Simulation summary

formula & space group & system & method & remark & result & measured \\
\hline
Ti3CN2 & P-3m1, trigonal & neutral titanium-site vacancy (next to 6 N), periodic cell with 24 atoms & r²SCAN & - & density of states within about 0.4 eV of the Fermi level 0.234 states/eV per atom & - \\
VMnC & I-4m2 & (100) surface, 7.9 Å film & GGA-PBEsol & doubtful & mean distance to the nearest neighbour 1.915 Å; distance between the film's outermost nuclei 6.329 Å; shortest distance between two atoms 1.826 Å & - \\
GeSb2Te4 & R-3m, rhombohedral & - & optB88-vdW & - & density of states within about 0.4 eV of the Fermi level 0.493 states/eV per atom & - \\
SnSi3CGe3 & Cm, monoclinic & - & PET-OMAD-S (machine-learned potential) & - & elastic Debye temperature 407.5 K & - \\
Zr2AlN3 & I4/mmm, tetragonal & - & GGA-PBE & doubtful: it includes the strain energy of another functional's geometry & energy of formation -1.41 eV/atom & - \\
monoclinic ZrO2(010) & - & 10.5-Å-thick slab & rigid-ion Morse (force field) & - & surface energy 3.87 J/m2 & ZrO2 (monoclinic, P21/c): mean surface energy 1.9 J/m² (surface enthalpy, derived from experimental data) \\
CaTaFe4 & F-43m, cubic & neutral calcium-site vacancy, periodic cell with 24 atoms & GGA-PBEsol & - & density of states within about 0.4 eV of the Fermi level 0.913 states/eV per atom; spin polarisation near the Fermi level -3.25 %; net spin moment of the cell 21.84 μB; largest spin moment on one atom 1.935 μB & - \\
TaS2 & R-3m, rhombohedral & two-dimensional crystal, 1-layer-thick film & PBE+D3(BJ) & - & work function 5.03 eV & TaS2 (P63/mmc): work function 5.6 eV \\